First-principles data

[PBE] cubic PbF2, at 20 GPa: volume per atom = 14.8 A^3/atom; vs measured: PbF2 (Fm-3m) at ambient pressure: volume = 17.38 Å³/atom (diffraction)
[PBEsol] NaCl-type BaS: volume per atom = 31.9 A^3/atom; vs measured: volume = 32.58 Å³/atom (diffraction)
[PBE] Ge2STe (R-3m): volume per atom = 23.7 A^3/atom
[PET-OMAD-S (machine-learned potential)] Cu2ICl (P-4m2): volume per atom = 22.3 A^3/atom